Calculated properties

crystal	symmetry	system	method	remark	calculated band gap [eV]	experiment
monoclinic S4SnTe	C2/m	freestanding sheet, 5 layers	HSE06+D3	doubtful: the cell may not be fully relaxed	1.23	-
monoclinic CoSc5(100) surface	C2/m	15.2 Å film	HSE06	-	0.00	-
PbCd3S4	Cm	(010) surface, 6.3 Å film	LDA	-	1.67	-
NbO-type MoN	-	-	vdW-DF-C09	-	0.00	MoN (hexagonal, ordered, P63mc): band gap 0 eV (a metal, no gap)
monoclinic Ca3Sr2Zn2	C2/m	-	HSE03	-	0.00	-
monoclinic In5Pd6Zn(010) surface	C2/m	13.7 Å film	LDA	-	0.00	-
L12 In3Tm	-	-	SCAN+rVV10	-	0.00	band gap 0 eV (metallic, no gap)
trigonal Co5Fe6Ni	P-3m1	-	HSE06	-	0.00	-
monoclinic Au10Co2InSn3	Cm	-	HISS	-	0.00	-
BaMgGa4	P6/mmm	-	HSE06	-	0.00	-
orthorhombic CaCu2In(001) surface	Pmma	21.5 Å film	MGGAC	-	0.00	-
orthorhombic PtTa(001) surface	Pmma	19.9 Å film	r2SCAN+SOC	-	0.00	bulk PtTa (phase not stated): band gap 0 eV (a metal, no gap)